* MgO [Fm-3m], +0.75% uniaxial strain along [110]: HSE06 hybrid DFT calculated smallest direct gap 6.119 eV; vs observed: unstrained MgO (rock-salt, Fm-3m): band gap 7.8 eV (approximate)
* berlinite (aluminum orthophosphate) [P3_121], +1.5% uniaxial strain along [11-20]: DFT (PBEsol) volume 13.3 Å³ per atom; vs observed: unstrained AlPO4 (P3121): volume 12.86 Å³/atom (diffraction)
* 4H-silicon carbide: GW (G0W0 from PBEsol) calculated band gap 3.13 eV; vs observed: band gap 3.26 eV (4H polytype)
* NiCu2Sn [P-6m2], on the lattice of AgCu2Sn: DFT (PBEsol) calculated band gap 0.00 eV
* GeSiO4 [Cmmm], +1% uniaxial strain along [100]: DFT (PBE) longest distance from O to its first shell of neighbours 1.961 Å, mean transverse strain -0.109 %
* hexagonal lanthanum(III) oxide, +3% biaxial strain in the (0001) plane, other dimensions held: DFT (PBE) calculated band gap 3.62 eV; vs observed: unstrained La2O3 (P-3m1): band gap 6.0 eV (indirect, approximate)
* KLi6BiO6 [R-3m], +1.5% uniaxial strain along [1-100]: PET-OMAD-S+D3(BJ) (machine-learned potential) volume 10.3 Å³ per atom; vs observed: unstrained KLi6BiO6 (R-3m): volume 10.65 Å³/atom (293 K, diffraction)
* magnesium aluminum oxide [Imma], +2.4% biaxial strain in the (010) plane, other dimensions held: PBE0@PBE calculated smallest direct gap 6.624 eV